Computed values

1. Al1 La2 O6 Y1 in #4: r2SCAN formation energy per atom -3.73 eV atom⁻¹
2. Hf1 Mo1 O8 Ti1 V1 in #3: r2SCAN (remark: doubtful: it includes the strain energy of another functional's geometry) formation energy per atom -2.92 eV atom⁻¹
3. Ca3 S2 Se1 in #187: r2SCAN+rVV10 (remark: doubtful: it includes the strain energy of another functional's geometry) formation energy per atom -2.37 eV atom⁻¹
4. N2 W1 Zr1 in #187: SevenNet-l3i5 (machine-learned potential) formation energy per atom -0.63 eV atom⁻¹
5. S5 Sb4 Se1, two-dimensional structure: PBEsol formation energy per atom -0.24 eV atom⁻¹
6. Ca1 Cl1 F1 in #194: PBEsol (remark: doubtful: it includes the strain energy of another functional's geometry) formation energy per atom -3.17 eV atom⁻¹
7. Hf2 O8 Si1 Sn1 in #119: PBE formation energy per atom -2.69 eV atom⁻¹
8. Ba1 Lu2 Zr1 in #187: PET-OMAD-S (machine-learned potential) formation energy per atom 0.24 eV atom⁻¹
9. Bi4 Ge1 Se8 Sn1 in #8: PBE+D3(BJ) formation energy per atom -0.37 eV atom⁻¹
10. Al1 Ni2 Ti1 in #225: PBE formation energy per atom -0.63 eV atom⁻¹
11. Sc4InAl2N7 in R3m: r2SCAN (remark: doubtful: it includes the strain energy of another functional's geometry) formation energy per atom -1.59 eV atom⁻¹
12. Al5 N1 P4 in #44: LDA (remark: doubtful: it includes the strain energy of another functional's geometry) formation energy per atom -0.69 eV atom⁻¹
13. Al1 Ga2 In1 P4 in #5: SevenNet-l3i5 (machine-learned potential) formation energy per atom -0.43 eV atom⁻¹
14. Cl3 Y1 in #12: PET-OMAD-S+D3(BJ) (machine-learned potential) formation energy per atom -2.40 eV atom⁻¹ [observed: formation enthalpy -1000 kJ/mol, or -2.591 eV/atom (298 K, evaluated from experimental literature data)]
15. Ag1 Li2 Pd1 in #225: PET-OMat-S (machine-learned potential) formation energy per atom -0.35 eV atom⁻¹
16. In2BrI in Amm2: PBE (remark: doubtful: it includes the strain energy of another functional's geometry) formation energy per atom -0.63 eV atom⁻¹